Simulation summary

With GGA-PBEsol, we obtain for Zn2Ag2Y (I4/mmm, no. 139) (ε_biax = -1.2% in the (110) plane) a calculated energy gap of 0.0 eV.
Calculations on WCd2MgO6 (R3, no. 146) with DD-r2SCANH+SOC yield a calculated energy gap of 4.6 eV.
In the lab, unstrained PdTe2 (P-3m1) shows a band gap of 0 eV (a metal, no gap). Calculations on PdTe2 (P-3m1, no. 164) (+2% axial strain in the [11-20] direction) with MS1 yield a calculated energy gap of 0.0 eV.
As measured, unstrained SrHfO3 (cubic perovskite, Pm-3m) has a band gap of 6.1 eV. Calculations on tetragonal SrHfO3 (I4/mcm) (+0.75% biaxial strain in the (110) plane) with optB88-vdW yield a calculated energy gap of 4.1 eV.
With MS-PBEl, we obtain for TiY2CaO6 (R3, no. 146) (in the unit cell of CaIn2TiO6) a calculated energy gap of 4.1 eV.
Calculations on W5Nb3 (C2, no. 5) with DFT-LDA yield a calculated energy gap of 0.0 eV.
Calculations on Nb2TaN5 (Cmc21, no. 36) with GGA-PBEsol yield a calculated energy gap of 0.9 eV.
With r2SCAN+D3(BJ), we obtain for ScCsGeBr6 (P312, no. 149) a calculated energy gap of 3.0 eV.